Calculated properties

* Ru (P63/mmc), (40-41) surface, unreconstructed, terrace ending in a close pair of planes, vicinal to (10-10), lowest-energy edge termination in PBEsol, whose least coordinated atom is Ru with 8 neighbours: r2SCAN+rVV10 on rescaled PBEsol geometries (remark: not checked against measurements; run without spin, though a magnetic state lies lower) electron work function 4.88 eV [experiment: Ru (hcp, P63/mmc): work function 4.71 eV (298 K)]
* Ni2Si (Pnma), (101) surface, outer planes as cut: Ni/Si/Si/Ni at depths of 0.0/0.3/1.1/1.3 Å, axes: 5.0 × 3.7 × 7.0 Å: RPBE//rev-vdW-DF2 (remark: not checked against measurements) electron work function 4.31 eV [experiment: Ni2Si (Pnma): work function 4.94 eV]
* CoSi (cobalt monosilicide) (P2$_1$3), (201) surface, outer planes as cut: Co/Co/Co/Si at depths of 0.0/0.4/0.6/0.8 Å: RPBE//rev-vdW-DF2 (remark: not checked against measurements) electron work function 4.18 eV [experiment: CoSi (P213): work function 4.87 eV (polycrystal)]
* Rh$_2$Si (Pnma), (111) surface, outer planes as cut: Rh/Rh/Rh/Rh at depths of 0.0/0.1/0.3/0.5 Å, axes: 5.5 × 3.9 × 7.4 Å: rev-vdW-DF2 (remark: not checked against measurements) electron work function 4.62 eV
* Cu (copper) (Fm$\bar{3}$m), cleavage through a sheet of Pb on Cu sites in the (111) plane, Pb coverage 4.52 atoms nm⁻² or 1 per 4 primitive 1×1 cells, no net cell charge, cleavage through a 2.06 Å interlayer gap, Pb on the relaxed free surface after separation: r2SCAN meta-GGA electron work function (of the face with Pb) 4.09 eV
* ZrC (zirconium monocarbide) (Fm$\bar{3}$m), (100) surface, 16.5 Å thick slab, relaxed (1×1) surface cell, cleaved between planes 2.36 Å apart, both surfaces terminated by Zr and C: r2SCAN meta-GGA electron work function 4.10 eV [experiment: ZrC (Fm-3m): work function 3.8 eV]
* one layer of pseudomorphic Mo on Ta(110): r2SCAN+rVV10 (remark: the added element's arrangement is assumed) electron work function 4.53 eV
* VSi$_2$ (vanadium disilicide) (P6$_2$22), (20$\bar{2}$1) surface, outer planes as cut: VSi2/V/Si2/Si at depths of 0.0/0.6/0.7/1.2 Å: optB88-vdW//rev-vdW-DF2 (remark: not checked against measurements) electron work function 4.65 eV [experiment: VSi2 (P6422): work function 4.63 eV (photoemission in ultrahigh vacuum)]
* NiSi$_2$ (nickel disilicide) (Fm$\bar{3}$m), (311) surface, outer planes as cut: Ni/Si/Si/Ni at depths of 0.0/0.4/1.2/1.6 Å: rev-vdW-DF2 (remark: not checked against measurements) electron work function 4.61 eV [experiment: NiSi2 (Fm-3m): work function 5.03 eV]
* NbAl$_3$ (niobium trialuminide) (I4/mmm), (101) surface, outer planes as cut: Al/Al/Nb/Al at depths of 0.0/0.9/1.8/2.6 Å, axes: 3.8 × 3.8 × 8.6 Å: RPBE//rev-vdW-DF2 (remark: not checked against measurements) electron work function 3.75 eV
* WSi$_2$ (tungsten disilicide) (I4/mmm), (103) surface, C11b-type, relaxed 1×1 slab of thickness 16.2 Å, cleaved between layers 2.00 Å apart, each face terminated by W and Si atoms: r2SCAN meta-GGA electron work function 4.56 eV [experiment: WSi2 (I4/mmm): work function 4.7 eV (approximate mid-value of reported values)]
* ZrAl$_3$ (zirconium trialuminide) (I4/mmm), (101) surface, outer planes as cut: Al/Al/Al/Al at depths of 0.0/0.5/1.0/1.5 Å, number 1 by rising energy of 2 such terminations, which differ deeper down, axes: 4.0 × 4.0 × 17.3 Å: optB88-vdW//rev-vdW-DF2 (remark: not checked against measurements) electron work function 4.74 eV [experiment: ZrAl3 (phase not stated): work function 3.31 eV (1400 K, approximate)]
* TaSi$_2$ (tantalum disilicide) (P6$_4$22), (10$\bar{1}$1) surface, outer planes as cut: Ta/TaSi/Si/Si at depths of 0.0/0.6/1.1/1.7 Å: r2SCAN+rVV10//rev-vdW-DF2 (remark: not checked against measurements) electron work function 3.79 eV [experiment: TaSi2 (P6222): work function 4.71 eV (298 K)]
* NiAl (nickel monoaluminide) (Pm$\bar{3}$m), (401) surface, off-axis (100) (Al termination), non-reconstructed, step termination of second-lowest PBEsol energy at midpoint μ, min. coordination 6 at Al, aluminum surplus of 0.5 atoms/period after accounting for bulk and terraces: r2SCAN+rVV10 on rescaled PBEsol geometries (remark: not checked against measurements) electron work function 4.20 eV [experiment: NiAl (CsCl structure (B2), Pm-3m): work function 4.81 eV ((110) face, photoemission low-energy cutoff)]
* ScSi (Cmcm), (001) surface, axes: 4.0 × 9.9 × 3.7 Å: RPBE//rev-vdW-DF2 (remark: not checked against measurements) electron work function 3.57 eV
* Mo (molybdenum) (Im$\bar{3}$m), (110) surface: RPBE//rev-vdW-DF2 (remark: not checked against measurements) electron work function 4.40 eV [experiment: work function 4.95 eV ((110) face)]
* TiN(111), with a full layer of O in the places of the next N, and H on one O in three: r2SCAN+rVV10 (remark: an idealized termination) electron work function 3.53 eV
* NiSi (nickel monosilicide) (Pnma), (001) surface, outer planes as cut: Ni/Ni/Si/Si at depths of 0.0/0.7/1.3/2.2 Å, axes: 5.2 × 3.4 × 5.6 Å: r2SCAN+rVV10//rev-vdW-DF2 (remark: not checked against measurements) electron work function 4.25 eV [experiment: NiSi (Pnma): work function 4.7 eV]
* Al (Fm-3m), cleavage through a sheet of Mg on Al sites in the (111) plane, 3.63 Mg per nm² or 1 per 4 primitive cells of the plane, neutral cell, cut between atomic planes 2.30 Å apart, with Mg on the relaxed surface after cleaving: r2SCAN meta-GGA electron work function (of the face with Mg) 3.81 eV
* AlCu (C2/m), (001) surface, outer planes as cut: Al/Al/Cu2/AlCu at depths of 0.0/0.2/1.5/2.8 Å, axes: 12.1 × 4.1 × 6.9 Å: r2SCAN+rVV10//rev-vdW-DF2 (remark: not checked against measurements) electron work function 4.23 eV
* HfSi (hafnium monosilicide) (Pnma), (111) surface, outer planes as cut: Hf/Si/Hf/Hf at depths of 0.0/0.1/0.4/0.7 Å, axes: 6.9 × 3.8 × 5.2 Å: optB88-vdW//rev-vdW-DF2 (remark: not checked against measurements) electron work function 4.17 eV
* Rh (Fm-3m), (132) surface, unreconstructed, vicinal to (111): LDA on rescaled PBEsol geometries (remark: not checked against measurements) electron work function 5.08 eV [experiment: Rh (Fm-3m): work function 4.98 eV (thermionic)]
* Co(0001) with Mo on 1/4 of the lattice sites of the first layer: RPBE (remark: the added element's arrangement is assumed) electron work function 4.81 eV
* RuAl (ruthenium aluminide) (Pm$\bar{3}$m), (210) surface, unreconstructed stepped surface with (110) terraces, edge termination favoured by PBEsol at midpoint chemical potentials, minimum coordination number 8 (on Al), Al-enriched by 0.5 atoms per period vs. bulk and terraces: LDA on rescaled PBEsol geometries (remark: not checked against measurements) electron work function 4.52 eV
* PtSi (Pnma), (100) surface, outer planes as cut: Si/Si/Pt/Pt at depths of 0.0/0.8/1.8/1.9 Å, axes: 5.7 × 3.6 × 6.0 Å: optB88-vdW//rev-vdW-DF2 (remark: not checked against measurements) electron work function 5.17 eV [experiment: PtSi (Pnma): work function 5.4 eV (approximate mid-value of reported values)]
* IrSi (iridium monosilicide) (Pnma), (201) surface, outer planes as cut: Ir/Si/Si/Ir at depths of 0.0/0.4/0.7/1.1 Å, axes: 5.6 × 3.3 × 6.3 Å: r2SCAN+rVV10//rev-vdW-DF2 (remark: not checked against measurements) electron work function 4.92 eV [experiment: IrSi (Pnma): work function 5.08 eV (photoemission in UHV)]
* ZrSi$_2$ (zirconium disilicide) (Cmcm), (131) surface, outer planes as cut: Si/Zr/Si2/ZrSi at depths of 0.0/0.1/0.2/0.4 Å, axes: 3.7 × 14.8 × 3.7 Å: optB88-vdW//rev-vdW-DF2 (remark: not checked against measurements) electron work function 4.45 eV [experiment: ZrSi2 (Cmcm): work function 3.9 eV]
* NbSi$_2$ (niobium disilicide) (P6$_4$22), (0001) surface: RPBE//rev-vdW-DF2 (remark: not checked against measurements) electron work function 3.95 eV [experiment: NbSi2 (P6222): work function 4.18 eV (298 K)]
* Mo$_3$Si (trimolybdenum silicide) (Pm$\bar{3}$n), (211) surface, outer planes as cut: Mo2/Mo2/Mo2Si2/Mo2 at depths of 0.0/1.0/1.5/2.0 Å: r2SCAN+rVV10//rev-vdW-DF2 (remark: not checked against measurements) electron work function 3.81 eV
* CuAl$_2$ (copper dialuminide) (I4/mcm), (111) surface, outer planes as cut: Al/Al2/Al/Cu2 at depths of 0.0/0.6/1.2/1.4 Å, axes: 6.0 × 6.0 × 4.9 Å: RPBE//rev-vdW-DF2 (remark: not checked against measurements) electron work function 4.09 eV
* MoSi$_2$ (molybdenum disilicide) (I4/mmm), (102) surface, outer planes as cut: Mo/Si/Si/Mo at depths of 0.0/0.4/0.8/1.2 Å, axes: 3.2 × 3.2 × 7.9 Å: r2SCAN+rVV10//rev-vdW-DF2 (remark: not checked against measurements) electron work function 4.09 eV [experiment: MoSi2 (I4/mmm): work function 4.73 eV]
* TiSi (titanium monosilicide) (Pnma), (110) surface, outer planes as cut: Si/Si/Ti/Ti at depths of 0.0/0.3/0.7/1.2 Å, axes: 6.5 × 3.6 × 5.0 Å: r2SCAN+rVV10//rev-vdW-DF2 (remark: not checked against measurements) electron work function 5.10 eV